compound, symmetry, system, theory, remark, result, experimental value
Ag2HgSnTe3S, Cm, (010) surface, r2SCAN+rVV10, -, γ_surf 0.42 J/m^2, -
Ba3Zr2O7, I4/mmm, -, r2SCAN0, -, ε(0) 32.2, -
tetragonal RhCu8, No. 139, (110) surface plane, r²SCAN, -, γ_surf 1.76 J/m^2, -
LiAg2In4, P4/mmm, -, r²SCAN, -, modulus of rigidity 19 GPa; elastic modulus (E) 52 GPa, -
tetragonal CaWO4, No. 88, -, Boltzmann equation in the hybrid HSE06, -, "fractional contribution of the wave-like channel to κph at room temperature (BTE, HSE06 force constants) 14.64 %; maximum-to-minimum directional phonon thermal conductivity ratio at room temperature from HSE06 1.05; κL along the lowest-κL direction (HSE06, 300 K) 2.30 W/m-K; mean fractional phonon linewidth ⟨Γ/ω⟩ at room temperature from HSE06 3.2 %; orientationally averaged κph at room temperature from the BTE with HSE06 force constants 2.37 W/m-K", thermal conductivity 4.6 W/(m K) (single crystal)
Ba3Te2O9, R-3c, -, r2SCAN+rVV10, -, orientation-averaged dn/dp 6.85 10⁻³ per GPa; highest photoelastic stress coefficient 10.1 per TPa; largest longitudinal-mode acousto-optic figure of merit 3.91 10⁻¹⁵ s³/kg; max. Brillouin FOM (n⁷p²/ρv) 105.4 10⁻⁹ m² s/kg, -
orthorhombic V3Rh5, No. 38, -, r²SCAN, -, ratio of the second-largest to the largest principal plasma energy 0.88; solar absorptance of a flat surface 31 %; visible light transmittance of a film 10 nm thick 8 %; plasmonic quality factor −ε1/ε2 at 633 nm 0.08; spectral reflectance at 633 nm 70 %; difference in %R between polarizations (λ = 633 nm) 2 points, -
hexagonal MgRh6As4, No. 187, (30-31) surface plane, r²SCAN, -, γ_surf 1.33 J/m^2, -
tetragonal CdZnTe2, No. 122, -, HSE, -, lattice thermal conductivity along the most conductive direction at room temperature from the Boltzmann transport equation with HSE06 6.07 W/m-K, -
orthorhombic Zn2TiO4, No. 74, -, r²SCAN, -, compression modulus 177 GPa, "Zn2TiO4 (alloy, Fd-3m): bulk modulus 162 GPa (synchrotron XRD in a diamond-anvil cell)"
tetragonal Ti4AgIn, No. 123, -, r²SCAN, -, density 6.41 g cm⁻³; energy relative to competing phases 31 meV atom⁻¹; cohesive energy 4.11 eV per atom; electronic density of states at the Fermi level N(EF) 0.67 per eV per atom, -
monoclinic LiAsO3, No. 15, -, G0W0@r2SCAN, -, hole complexity factor (G0W0) 2.3; G₀W₀ quasiparticle hole mass in the direction of smallest mass 4.10 m₀; G0W0 hole effective mass along the heaviest direction 17.14 m₀; assured hole Fermi-surface complexity factor Nv*K* at the G₀W₀ level 2.3; assured hole density-of-states effective mass (G0W0) 9.13 m₀, -
hexagonal W5N6, No. 193, -, HSE, -, density 14.60 g cm⁻³; energy relative to competing phases -1 meV atom⁻¹, -
orthorhombic ZnSiAsP, No. 24, -, r2SCAN+rVV10, -, mean atomic volume 20.0 Å^3/atom, -
Cu2HgSiS4, I-42m, "temperature: 600, bands: hse06, carriers: holes, doping: 19", "derived from AMSET without the carriers' screening of phonons (r2SCAN's bands fitted to HSE06's, with spin-orbit coupling), and from the phonons' Boltzmann equation (r2SCAN)", -, peak p-type ZT at 600 K with the lattice thermal conductivity scaled from 300 K 0.97, -
alpha-Mg3N2, -, -, HSE, -, theoretical E_gap 2.78 eV, band gap 2.8 eV (anti-bixbyite)
monoclinic Ca2Cu7Al3, No. 10, -, r²SCAN, -, net spin moment 0.00 Bohr magnetons per atom, -
hexagonal Pr4Pt3Te, No. 194, -, HSE, 4f levels left out, theoretical E_gap 0.00 eV, -
tetragonal BaPd2Al5, No. 99, -, r²SCAN, -, net spin moment 0.00 Bohr magnetons per atom, -
Sc2HfO5, Pnma, -, G0W0@r2SCAN (with r2SCAN's spin-orbit coupling added), -, theoretical minimum direct band gap (G0W0+SOC) 4.96 eV; theoretical offset of the smallest direct gap above the band gap in G0W0 with SOC 0.00 eV, -
cubic Rb2GeTeO6, No. 225, -, r²SCAN, -, mean atomic volume 12.2 Å^3/atom, -
rhombohedral NaAsTe2, No. 166, -, r2SCAN+rVV10, -, modulus of rigidity 23 GPa; elastic modulus (E) 58 GPa, -
orthorhombic LaInO3, No. 62, -, r²SCAN, -, density 7.12 g cm⁻³; energy relative to competing phases -31 meV atom⁻¹; cohesive energy 5.76 eV per atom, -
tetragonal Cs3MnF7, No. 127, -, HSE06 with independent particles, -, Abbe number from the HSE06 band structure 51.1; ε∞ (HSE06-IPA) 2.38; HSE06 absorption coefficient at 193 nm 15.92 per μm, -
orthorhombic GdScO3, -, "temperature: 300, grain: 20", GGA-PBEsol, -, "τ_4ph⁻¹/τ_tot⁻¹ of heat-carrying modes (300 K, BTE, PBEsol) 18.8 %; thermal-conductivity-weighted median phonon mean free path Λ50 at room temperature (Boltzmann transport, PBEsol) 40.7 nm", -
orthorhombic Nb3Mo3Al2, No. 25, -, r²SCAN, -, E_form -0.25 eV per atom, -
orthorhombic ZrTiC, No. 74, (110) surface plane, GGA-PBEsol, -, γ_surf 2.01 J/m^2, -
tetragonal PbZr2O2, No. 139, (102) surface plane, r²SCAN, -, work function Φ 3.55 eV, -
orthorhombic Ru3IrO8, No. 71, -, time-dependent r2SCAN, -, energy loss at the strongest EEL peak by time-dependent density functional theory 31.8 eV, -
monoclinic CdGeO3, No. 15, -, DD-r2SCANH with spin-orbit coupling, -, theoretical E_gap 4.52 eV, -
Mg3IrO6, R-3, temperature: 300, HSE, -, "fraction of the scattering of heat-carrying phonons arising from four-phonon (4ph) processes in an HSE06 Boltzmann transport calculation at room temperature 6.1 %; Λ50 at room temperature (phonon BTE, HSE06) 32.7 nm", -
rhombohedral CaPbTe2, No. 166, -, "r2SCAN+rVV10 with the gap of HSE06, with independent particles", -, largest principal static electronic refractive index n(0) 3.12; WDD single-effective-oscillator energy Eo 4.0 eV, -